We ran SevenNet-l3i5 (machine-learned potential) on KNaCo4Se4 (space group C2/m) and found that its average volume per atom is 19.3 Å³/atom.
We ran rigid-ion Morse (force field) on ScAlO3 (scandium aluminate) (space group R32) ((0001) biaxial strain, ε = -1%) and found that its average volume per atom is 10.0 Å³/atom. In experiments on unstrained ScAlO3 (Pnma), the volume is 9.30 Å³/atom (283 K, diffraction).
When LiZnH2 (space group P4/mmm) is calculated with DFT-r2SCAN, the average volume per atom is 9.1 Å³/atom.
We ran SevenNet-0 (machine-learned potential) on Mo2C (dimolybdenum carbide) (space group Fd-3m) and found that its average volume per atom is 12.7 Å³/atom.
When Mn3NiN (manganese nickel nitride) (space group P4/mmm) (uniaxial strain ε = +1% along [110]) is calculated with PET-OMat-S (machine-learned potential), the average volume per atom is 11.2 Å³/atom. Measurements on unstrained Mn3NiN (Pm-3m) find a volume of 11.74 Å³/atom (diffraction).
When zinc-blende GaSb (space group F-43m) (-2% biaxial strain in the (001) plane) is calculated with DFT-r2SCAN, the average volume per atom is 28.0 Å³/atom.
We ran DFT-PBE on Sr2MgReS6 (space group Fm-3m) (started as Fm-3m) and found that its average volume per atom is 22.3 Å³/atom.
When InAlS3 (space group R3c) is calculated with SevenNet-0 (machine-learned potential), the average volume per atom is 19.8 Å³/atom.
We ran PET-OMAD-S (machine-learned potential) on GeRuSe4 (space group Cmmm) (P = 0.5 GPa) and found that its average volume per atom is 21.5 Å³/atom.
We ran MACE-MPA-0 (machine-learned potential) on C14 Laves phase ThMn2 and found that its average volume per atom is 17.2 Å³/atom.
When Sr2RuCrO6 (space group I4/m) is calculated with PBE+U, the average volume per atom is 12.3 Å³/atom.
When Al2NP (space group P3m1) (+1% biaxial strain in the (0001) plane) is calculated with PBEsol+D3(BJ), the average volume per atom is 15.0 Å³/atom.